Calculated properties

B3LYP predicts that monoclinic YScTl₂Te₄ (P2/m) has a calculated minimum direct energy gap of 1.376 eV.

GLLB-SC gives Ga2S3 (Cm) (+0.8% uniaxial strain along [001]) a calculated minimum direct energy gap of 2.962 eV. In experiments on unstrained Ga2S3 (Cc), the band gap is 3.2 eV.

HSE06 gives tetragonal LuGaH₄F₂ (I4/mmm) a calculated minimum direct energy gap of 4.460 eV.

HSEsol gives tetragonal K₂TiBr₆ (I4/m) a calculated minimum direct energy gap of 2.757 eV and a median of the optical transition energies of 7.124 eV.

LC-ωPBE gives monoclinic MgGeO₃ (P2₁/m) a calculated minimum direct energy gap of 11.12 eV. Experiment gives MgGeO3 (Pbca) an optical gap of 5.68 eV (polycrystal, 295 K, diffuse reflectance).

DD-RSH-CAM predicts that β-PbO has a calculated minimum direct energy gap of 3.559 eV. Measurements on PbO (P4/nmm) find a smallest direct gap of 2.84 eV (300 K, optical absorption).

GW (G0W0@r2SCAN) predicts that monoclinic C₅FeO₅ (C2/c) has a calculated minimum direct energy gap of 6.384 eV.

DD-RSH-CAM gives CO2-III (Cmce) (at 2 GPa) a calculated minimum direct energy gap of 12.77 eV.

PBEsol predicts that stannite MgCu₂SnS₄ has a calculated minimum direct energy gap of 0.302 eV. In experiments on MgCu2SnS4 (I-42m), the band gap is 1.6 eV.

r2SCANh gives scheelite-type BaWO₄ (+4.5% shear strain between [001] and [110]) a calculated minimum direct energy gap of 6.128 eV.

HSE06 predicts that trigonal Mg₃Zn₃S₄Se₂ (P3m1) (+1% uniaxial strain along [1-100]) has a calculated minimum direct energy gap of 3.036 eV, an orientationally averaged effective hole mass (harmonic average) of 0.530 m₀, an E_strain of 0.431 meV per atom and a uniaxial stress (+ tensile, − compressive) of 0.679 GPa.

LDA gives monoclinic ordered RbTe₀.₇₅Se₀.₂₅ (Pm) a calculated minimum direct energy gap of 0.784 eV.

r2SCAN+D3(BJ) predicts that C4H6N2S2Sn (Pmmn) (at 1 GPa) has a calculated minimum direct energy gap of 4.085 eV.

B1WC gives Ag2SiSe3 (Cmc21) a calculated minimum direct energy gap of 1.760 eV.

LDA gives monoclinic TiPt₂S₅Se (Cm) a calculated minimum direct energy gap of 0.618 eV.

RS-DDH predicts that monoclinic Al₇N₂P₂As₃ (Cm) (on the lattice of Ga7N2P2As3) has a calculated minimum direct energy gap of 1.677 eV.